Simulation summary

* Ag2MgGeS4 (I-42m): DFT (r2SCAN) atomic volume 22.4 Å3/atom
* GaNd3O6 (Cmc2_1, #36): HSE06+D3 atomic volume 14.5 Å3/atom; vs observed: volume 14.77 Å³/atom (diffraction)
* O7Sb3Ta (P1, #1): r²SCAN+rVV10 atomic volume 14.7 Å3/atom
* CoGa4Sr (Pmma, #51): DFT-PBEsol atomic volume 17.9 Å3/atom
* CdHgTe2 (R3m, #160): hybrid DFT (HSE06) atomic volume 35.3 Å3/atom
* As2P3Se9 (P2_1/c, #14): r²SCAN+rVV10 atomic volume 25.6 Å3/atom
* As2CuO6 (C2/m, #12): DFT (r2SCAN) atomic volume 9.9 Å3/atom
* Ag2HgS3SnTe (P1, #1): DFT (r2SCAN) atomic volume 26.8 Å3/atom
* zinc-blende CoO (F-43m, #216): r²SCAN+U+rVV10 atomic volume 11.7 Å3/atom; vs observed: CoO (Fm-3m): volume 9.68 Å³/atom (diffraction)
* ilmenite-type CuVO3 (R-3): r²SCAN+rVV10 atomic volume 9.8 Å3/atom
* BaO6W2 (Cmcm, #63): r²SCANh atomic volume 14.0 Å3/atom
* Hf2RbSe6 (Immm, #71): r²SCAN+rVV10 atomic volume 25.2 Å3/atom
* BeHgSe2 (I-42d, #122): DFT (r2SCAN) atomic volume 22.4 Å3/atom
* HfO4Si (I4_1/amd, #141): r²SCANh atomic volume 10.7 Å3/atom; vs observed: volume 10.73 Å³/atom (diffraction)
* YZnSi (P63/mmc): DFT (r2SCAN) atomic volume 19.5 Å3/atom
* F6GaK2Li (Fm-3m, #225): DFT (r2SCAN) atomic volume 12.4 Å3/atom
* GePRu2 (P2_1/c, #14): DFT (r2SCAN) atomic volume 14.0 Å3/atom
* MgPPt (Pnma, #62), NM calculation: r²SCAN+rVV10 atomic volume 15.7 Å3/atom
* Ag2HgSiTe4 (I-42m, #121): HSEsol atomic volume 30.4 Å3/atom
* Ti4CO (Imma): DFT (r2SCAN) atomic volume 12.6 Å3/atom
* Ge2O7Y2 (P4_12_12, #92): HSEsol atomic volume 12.8 Å3/atom; vs observed: volume 13.01 Å³/atom (295 K, diffraction)
* Cu2SnTe3 (Imm2): DFT (r2SCAN) atomic volume 28.7 Å3/atom
* AsS2Sb2 (C2/m, #12): r²SCAN+rVV10 atomic volume 24.5 Å3/atom; vs observed: volume 24.04 Å³/atom (diffraction)
* rock-salt DyP: r²SCAN+rVV10 atomic volume 22.5 Å3/atom
* AsBi3Te2 (C2/c, #15): r²SCAN+rVV10 atomic volume 30.8 Å3/atom
* Ge2Rh2Sr (I4/mmm, #139): DFT (r2SCAN) atomic volume 19.1 Å3/atom
* CdGa4Sb4Se (R3m): hybrid DFT (HSE06) atomic volume 29.0 Å3/atom
* Ca4Cu3Mn2O4S4 (Ibam): DFT (r2SCAN) atomic volume 14.9 Å3/atom
* chalcopyrite As2MgSn: r²SCANh atomic volume 27.4 Å3/atom
* CuKSe3Ti (Cmcm, #63): DFT (r2SCAN) atomic volume 22.8 Å3/atom
* SbTb5Zn2 (I4/mcm, #140): DFT (r2SCAN) atomic volume 26.2 Å3/atom
* As2Rb2Si (Ibam, #72): DFT (r2SCAN) atomic volume 32.5 Å3/atom